Ti$_4$Ga$_3$Al intermetallic (Pmm2), on the lattice of Zr4Ga3Al / r2SCAN+SOC / density of states within about 0.2 eV of the Fermi level 0.888 states/eV per atom
Sn$_4$CGe$_3$ (P3m1), +3.6% shear strain between [0001] and [1-100] / hybrid DFT (HSE06) / density of states within about 0.2 eV of the Fermi level 0.096 states/eV per atom / energy relative to the unstrained cell 3.297 meV/atom / shear stress 1.159 GPa
Pd2NiSn (P4/nmm) / DFT (PBEsol) / bulk modulus 182 GPa
Si3Sn (Fm-3m) / WC / volume 17.7 Å³ per atom
15R-SiC (R3m), -0.8% uniaxial strain along [1-100] / DFT (r2SCAN) / mean transverse strain 0.110 %
Zn$_2$SnSiP$_4$ (I$\bar{4}$) / Hartree-Fock+SOC / volume 22.3 Å³ per atom
Cu$_2$C$_3$S$_3$ (P$\bar{1}$), at 6 GPa / DFT (r2SCAN) / longest distance from S to its first shell of neighbours 1.735 Å / change in volume -10.84 %
cesium rubidium tin iodide CsRbSnI$_6$ (P4$_2$/mmc) / vdW-DF2 / volume 48.0 Å³ per atom
manganese germanide MnGe (P2$_1$3), -1.5% uniaxial strain along [001] / hybrid DFT (HSE06) / net magnetic moment 1.32 μB per atom [lab value: unstrained MnGe (cubic B20 (FeSi type), P213): saturation moment per atom 1 μB (ceramic, high-field magnetisation)]
β-V$_2$O$_5$, +2% uniaxial strain along [010] / rev-vdW-DF2 / hole mass (harmonic mean over directions) 2.436 m_e / energy relative to the unstrained cell 3.132 meV/atom / uniaxial stress, positive in tension 4.422 GPa
MnP-type PdSi (Pnma), at 3 GPa / DFT (PBEsol) / calculated band gap 0.00 eV [lab value: PdSi (B31, Pnma) at ambient pressure: band gap 0 eV (a metal, no gap)]
manganese molybdenum phosphide MnMoP$_2$ (P6$_3$/mmc) / DFT (PBEsol) (remark: doubtful) / spin polarisation near the Fermi level -16.28 %
Be$_2$Si$_2$PAs$_3$ (C2) / PBEsol+D3(BJ) (remark: doubtful: it includes the strain energy of another functional's geometry) / formation energy -0.21 eV per atom
lead copper oxide PbCuO$_2$ (Cmmm) / vdW-DF-cx / lowest optical phonon at the zone centre (negative if imaginary) 41.13 cm⁻¹
SrGa$_2$ intermetallic (P6/mmm), +3% uniaxial strain along [1-100] / PBEsol+D3(BJ) / density of states within about 0.2 eV of the Fermi level 0.530 states/eV per atom / mean Fermi velocity 4.827 10⁵ m/s / uniaxial stress, positive in tension 3.136 GPa
CS$_2$ (Cmce), at 1.5 GPa / rVV10 / volume 22.1 Å³ per atom
potassium platinum fluoride KPtF$_3$ (Pm$\bar{3}$m) / DFT (PBEsol) / volume 15.9 Å³ per atom
LiAl2TaO6 (R-3) / MACE-MPA-0 (machine-learned potential) / volume 10.6 Å³ per atom
Sb$_2$O$_3$ (Pccn), -0.75% uniaxial strain along [001] / PET-MAD-S 1.6 (machine-learned potential) / volume 16.6 Å³ per atom [lab value: unstrained Sb2O3 (Pccn): volume 16.56 Å³/atom (diffraction)]
Ca2MgCu2 (Immm) / DFT (r2SCAN) / formation energy -0.10 eV per atom
europium tin zinc telluride Eu$_3$SnZnTe$_5$ (R3m), -1.5% biaxial strain in the (0001) plane / DFT (PBEsol) / volume 30.0 Å³ per atom
AuP$_3$O$_8$ (C2/m) / AM05 / calculated smallest direct gap 3.020 eV
Zn5CdSnO8 (Immm) / MACE-MPA-0 (machine-learned potential) / formation energy -1.42 eV per atom
cesium magnesium tin selenide Cs$_2$MgSnSe$_4$ (I$\bar{4}$2m) / r2SCAN-L / formation energy -1.12 eV per atom
C$_6$H$_6$Cl$_6$FeO$_9$Ru$_2$ (P$\bar{1}$) / r2SCAN+SOC / largest spin moment on one atom 3.630 μB / largest orbital moment on one atom, in size 0.040 μB
ZnCu$_7$ intermetallic (Fm$\bar{3}$m) / SevenNet-0 (machine-learned potential) / longitudinal speed of sound in a polycrystal 4.571 km/s / transverse speed of sound in a polycrystal 1.956 km/s / elastic Debye temperature 286.9 K
beta-BaCu$_2$S$_2$, +5.4% shear strain between [001] and [100] / DFT (PBEsol) / lowest optical phonon at the zone centre (negative if imaginary) 67.09 cm⁻¹
Si$_5$Ge$_6$C (P3m1), +1.5% uniaxial strain along [0001], other dimensions held / DFT (r2SCAN) / mean distance to the nearest neighbour 2.307 Å / shortest distance from C to its first shell of neighbours 2.018 Å / longest distance from C to its first shell of neighbours 2.018 Å
vanadium chromium germanide V$_3$Cr$_3$Ge$_2$ (Pmm2), +4.5% shear strain between [010] and [001] / DFT (r2SCAN) / density of states within about 0.2 eV of the Fermi level 0.462 states/eV per atom / energy relative to the unstrained cell 9.097 meV/atom / shear stress 5.232 GPa
CHN (I4mm), at 4 GPa / r2SCAN+D3(BJ) / lowest optical phonon at the zone centre (negative if imaginary) 299.6 cm⁻¹
Pb5Se6 (C2/m), on the lattice of Sn5Se6 / DFT (r2SCAN) / mean distance to the nearest neighbour 2.925 Å / mean distance from the Pb site to its 6 nearest neighbours 2.950 Å
BaGa2B2O7 (Cmcm), -4.5% biaxial strain in the (001) plane / DFT (PBEsol) / energy relative to the unstrained cell 36.55 meV/atom / mean in-plane stress, positive in tension -10.71 GPa